Simulation summary

- half-Heusler TiCoSb in F-43m, -1.2% biaxial strain in the (111) plane: PET-OMat-S (machine-learned potential) cell volume per atom 16.8 Å³ per atom
- CoS (cobaltous sulfide) in P6₃/mmc: PET-OMat-S (machine-learned potential) (remark: doubtful: it relaxed to a cell whose proportions differ from the given one's by over 8%) cell volume per atom 15.8 Å³ per atom
- cubic diamond (carbon), at 2 GPa: PET-OMAD-S (machine-learned potential) cell volume per atom 5.6 Å³ per atom [expt.: C (Fd-3m) at ambient pressure: volume = 5.67 Å³/atom (diffraction)]
- SrCd₂Sb₂ in P3̄m1: SevenNet-0 (machine-learned potential) cell volume per atom 31.5 Å³ per atom [expt.: volume = 30.04 Å³/atom (diffraction)]
- mitrofanovite Pt₃Te₄ in R3̄m: r2SCAN+rVV10 cell volume per atom 23.8 Å³ per atom [expt.: volume = 23.21 Å³/atom (diffraction)]
- FeNi in R-3m: DFT (PBEsol) cell volume per atom 10.8 Å³ per atom [expt.: FeNi (P4/mmm): volume = 11.49 Å³/atom (diffraction)]
- CuGaPCl in R3m, under uniaxial strain of +4.5% in the [0001] direction: DFT (PBE) cell volume per atom 21.6 Å³ per atom
- HfTiTa2Si8 in Pm, -3.6% biaxial strain in the (001) plane: DFT (PBE) cell volume per atom 14.7 Å³ per atom